First-principles data

- Cd2SSe (P3m1): DFT-PBE volume 27.9 Å³/atom
- ordered Si₀.₅Ge₂.₅N₄ (Pm, No. 6): PET-OMAD-S (machine-learned potential) volume 12.0 Å³/atom
- FeCo3 (P4/mmm): DFT-PBEsol volume 10.6 Å³/atom
- B₂NP (R3m, No. 160), +1.5% biaxial strain parallel to (0001): optB88-vdW volume 9.1 Å³/atom
- GeMgN₂ (P3m1, No. 156): DFT-PBE volume 12.3 Å³/atom
- AlLa₂O₆V (P4/mmm, No. 123): PET-OMat-S (machine-learned potential) volume 11.8 Å³/atom
- Co4GeSi3 (R3), +1.5% biaxial strain in the (0001) plane: DFT-r2SCAN volume 11.1 Å³/atom
- BrRb (P6₃/mmc, No. 194): revPBE+D3(BJ) volume 53.2 Å³/atom [experiment: BrRb (Fm-3m): volume = 40.65 Å³/atom (diffraction)]
- LiAgF2 (P4/mmm): DFT-PBEsol volume 13.0 Å³/atom
- beta-Mg₂Si: DFT-PBEsol volume 21.1 Å³/atom [experiment: volume = 21.22 Å³/atom (diffraction)]
- RhSi₃Tb (I4mm, No. 107): CHGNet 0.3.0 (machine-learned potential) volume 17.1 Å³/atom
- Ag₄MgSn (F4̄3m, No. 216): DFT-PBE volume 20.2 Å³/atom